AlNbO4 [P-4m2] | GW (G0W0@PBE) | calculated min. direct gap 3.549 eV
B1 TiC, in the unit cell of TiN | DFT (PBE) | mean nearest-neighbour distance 2.124 Å | average distance from the C site to its 6 nearest neighbors 2.124 Å
orthorhombic HfZr2VO8 (hafnium zirconium vanadium oxide) [Amm2] | r²SCAN+rVV10 | maximum local spin moment 1.031 μ_B
monoclinic Sn2LaTaO6 (tin lanthanum tantalum oxide) [C2/m] | MACE-MPA-0+D3(BJ) (machine-learned potential) | isotropic shear modulus μ (Hill approximation) 38.35 GPa | VRH-averaged elastic modulus E 100.9 GPa | ν (Hill average) 0.316 | speed of sound (longitudinal, polycrystalline) 4.506 km s⁻¹ | vt (polycrystal) 2.337 km s⁻¹ | θD from the mean sound velocity 312.7 K
orthorhombic V2WMoTe8 (vanadium tungsten molybdenum telluride) [Pmm2], +1.5% equibiaxial strain in (010), other strain components zero | rev-vdW-DF2 (remark: doubtful) | density of states within about 0.4 eV of the Fermi energy 0.543 states/eV per atom | energy difference ΔE with respect to the unstrained lattice 4.909 meV per atom
cubic Ir [Fd-3m] | GFN1-xTB (tight binding) | energy relative to the face-centred cubic (fcc) structure 308.6 meV per atom
rhombohedral MgB2TiO6 [R-3] | DFT-LDA (remark: doubtful) | CBM effective mass 3.58 m0
cubic PbHfO3 | PET-OMat-S (machine-learned potential) | isotropic shear modulus μ (Hill approximation) 87.43 GPa | VRH-averaged elastic modulus E 223.1 GPa | c11 321.1 GPa | c12 88.58 GPa | c44 72.16 GPa
Hf3ScN4 [Pm-3m] | DFT (PBEsol) | calculated band gap 0.00 eV
hexagonal diamond Si | hybrid DFT (HSE06) | calculated band gap 1.01 eV [expt.: band gap = 1.2 eV (4-layer polytype, optical transmission)]
cubic PbGe (lead germanide) [F-43m] | DFT (PBEsol) | density of states within about 0.2 eV of the Fermi energy 0.163 states/eV per atom | Fermi velocity averaged over the Fermi surface 8.249 10⁵ m/s
hexagonal Al2InGaO6 (aluminum indium gallium oxide) [P-6m2] | DFT (PBEsol) | E_form -2.07 eV/atom
orthorhombic Cd2ZnTe3 (cadmium zinc telluride) [Imm2], -3% equibiaxial strain in (010), other strain components zero | DFT (PBEsol) (remark: without LO-TO splitting) | ω_max(Γ) 198 cm⁻¹
trigonal InGaSb2 (indium gallium antimonide) [P3m1] | RPBE+D3 (remark: doubtful: it includes the strain energy of another functional's geometry) | E_form -0.13 eV/atom
rhombohedral MgZnO2 (magnesium zinc oxide) [R-3m], -2% isotropic strain within the (0001) plane | mBJ | hole effective mass (harmonic mean over directions) 1.465 m0
monoclinic W4STe7 [Cm] | rev-vdW-DF2 | average distance from the W site to its 6 nearest neighbors 2.698 Å
orthorhombic TaOS [Cmmm] | DFT (PBE) | unit-cell parameter a 6.793 Å | b lattice parameter 8.591 Å | c lattice constant 3.210 Å | theoretical density 8.121 g/cm^3 | mean nearest-neighbour distance 2.192 Å | distance from tantalum to the closest atom in its first coordination shell 2.058 Å
orthorhombic Hf2GeSiO8 [Cmm2] | HSE03 | calculated band gap 4.32 eV
osbornite (TiN) | PET-OMAD-S (machine-learned potential) (remark: without LO-TO splitting) | ω_max(Γ) 535 cm⁻¹
cubic Ru [Fm-3m] | DFT-LDA | density of states within about 0.2 eV of the Fermi energy 1.022 states/eV per atom | Fermi velocity averaged over the Fermi surface 7.142 10⁵ m/s | isotropic shear modulus μ (Hill approximation) 210.7 GPa | VRH-averaged elastic modulus E 527.9 GPa | c11 543.8 GPa | c12 262.5 GPa [expt.: Ru (P63/mmc): shear modulus = 176 GPa, Young's modulus = 410 GPa (polycrystal, as cast)]
hcp Co [P63/mmc], at 15 GPa | DFT (PBEsol) | density of states within about 0.2 eV of the Fermi energy 0.824 states/eV per atom | DOS spin polarization near EF -53.86 % | maximum local spin moment 1.589 μ_B [expt.: Co (P63/mmc) at ambient pressure: ordered moment = 1.71 μB (powder, for Co)]
Pb4SnS3Te2 [I4mm] | SevenNet-l3i5 (machine-learned potential) | cell volume per atom 30.3 Å3/atom
trigonal Mg2Br3I [P3m1] | vdW-DF-cx | calculated min. direct gap 3.197 eV
monoclinic SnC3O8 [C2/m] | DFT (PBEsol) (remark: doubtful: it includes the strain energy of another functional's geometry) | E_form 0.16 eV/atom
trigonal GeSi3O8 [P3] | RPBE (remark: doubtful: it includes the strain energy of another functional's geometry) | E_form -2.14 eV/atom
delafossite CuRhO2 [R-3m], uniaxially strained by +0.8% along [1-100] | DFT (PBEsol) (remark: doubtful) | hole effective mass (harmonic mean over directions) 1.923 m0
NbWTe4 (niobium tungsten telluride), two-dimensional (2D) nanosheet | DFT (PBEsol) | density of states within about 0.2 eV of the Fermi energy 0.663 states/eV per atom
FeSi-type RuSi [P213] | DFT (PBEsol) | cell volume per atom 12.9 Å3/atom
tetragonal PbTi2SnO6 (lead titanium tin oxide) [P4mm], -1.5% isotropic strain within the (110) plane | HSEsol | calculated min. direct gap 2.859 eV
orthorhombic Ti-Ta-Al compound Ti2TaAl5 [Pmm2] | DFT (PBEsol) | E_form -0.36 eV/atom
orthorhombic TiHfO4 (titanium hafnium oxide) [Cmmm] | PW91 (remark: doubtful: it includes the strain energy of another functional's geometry) | E_form -3.27 eV/atom [expt.: TiHfO4 (orthorhombic alpha-PbO2 type, disordered, Pbcn): formation enthalpy = -2034 kJ/mol (powder, 298 K, oxide-melt solution calorimetry with tabulated oxide enthalpies)]
PbZnTe2 [P-6m2], at 0.5 GPa | PET-MAD-S 1.6+D3(BJ) (machine-learned potential) | cell volume per atom 37.0 Å3/atom